{"compound": "monoclinic Co2CuAl", "space_group": "No. 15", "system": "(001) facet, film thickness 8.3 Å", "method": "DFT-PBEsol", "E_surf [J/m²]": 1.8}
{"compound": "B1 NbC", "system": "Si substitutional on C, 6.25% Si doping", "method": "DFT-PBEsol", "lattice constant a [Å]": 4.493, "⟨dNN⟩ (dopant site, 6-fold coordination) [Å]": 2.409, "ΔV/V (per-atom volumes) [%]": 3.141}
{"compound": "CaSi", "system": "(100)-cut slab, slab thickness of about 11 Å", "method": "DFT-r2SCAN", "electronic density of states near the Fermi level (within about 0.2 eV) [states/eV per atom]": 0.422}
{"compound": "orthorhombic TiPtSi", "space_group": "No. 62", "system": "(010) facet, film thickness 5.7 Å", "method": "DFT-PBEsol", "E_surf [J/m²]": 2.5}
{"compound": "HfZrN2", "space_group": "C2/m", "system": "C substituting for N (next to 2 Hf and 4 Zr), 25% C", "method": "BLYP", "electronic density of states near the Fermi level (within about 0.4 eV) [states/eV per atom]": 0.286}
{"compound": "Al4AsP3", "space_group": "P-43m", "system": "neutral Al-on-P antisite, 32-atom cell", "method": "DFT-r2SCAN", "highest spin magnetic moment among all atomic sites [μ_B]": 0.185}
{"compound": "monoclinic BaNCSCl", "space_group": "No. 11", "system": "(010) facet, film thickness 9.2 Å", "method": "PBE0@PBE", "calculated energy gap [eV]": 6.0}
{"compound": "LiCuO", "space_group": "I4/mmm", "method": "MACE-MPA-0 (machine-learned potential)", "mean atomic volume [A^3/atom]": 12, "expt.": "volume 11.50 Å³/atom (diffraction)"}
{"compound": "Ca2CrWO8", "space_group": "I-4m2", "method": "PBEsol+U", "remark": "doubtful", "hole effective mass mh* harmonically averaged over directions [mₑ]": 7.249}
{"compound": "orthorhombic TiNbO4", "space_group": "No. 51", "method": "DFT-r2SCAN", "lattice constant a [Å]": 3.892, "cell length b [Å]": 6.148, "lattice parameter c [Å]": 9.104}
{"compound": "monoclinic AgInI4", "space_group": "No. 10", "method": "MACE-MPA-0+D3(BJ) (machine-learned potential)", "E_f [eV per atom]": -0.7}
{"compound": "trigonal Pb6SeTe5", "space_group": "No. 164", "system": "Sb substitutional on Pb (site 3 of 3), site fraction 1/18", "method": "DFT-PBEsol", "remark": "doubtful", "M_tot per cell [μ_B]": 0.264, "highest spin magnetic moment among all atomic sites [μ_B]": 0.019}
{"compound": "Cs2PdI6", "space_group": "I4/mmm", "system": "(100) surface, 4.4 Å film", "method": "DFT-r2SCAN", "calculated smallest direct gap [eV]": 1.128}
{"compound": "wurtzite InN", "system": "(10-10) facet, film thickness 12.3 Å", "method": "DFT (LDA)", "electron affinity (EA) [eV]": 5.0, "expt.": "InN (P63mc): electron affinity 5.8 eV"}
{"compound": "tetragonal Bi2O2Se", "space_group": "No. 139", "system": "(100) facet, film thickness 7.7 Å", "method": "DFT-r2SCAN", "electron affinity (EA) [eV]": 3.3}
{"compound": "tetragonal CuAl4", "space_group": "No. 87", "system": "(001) facet, film thickness 3.9 Å", "method": "DFT-PBE", "remark": "doubtful: it includes the strain energy of another functional's geometry", "E_surf [J/m²]": 1.0}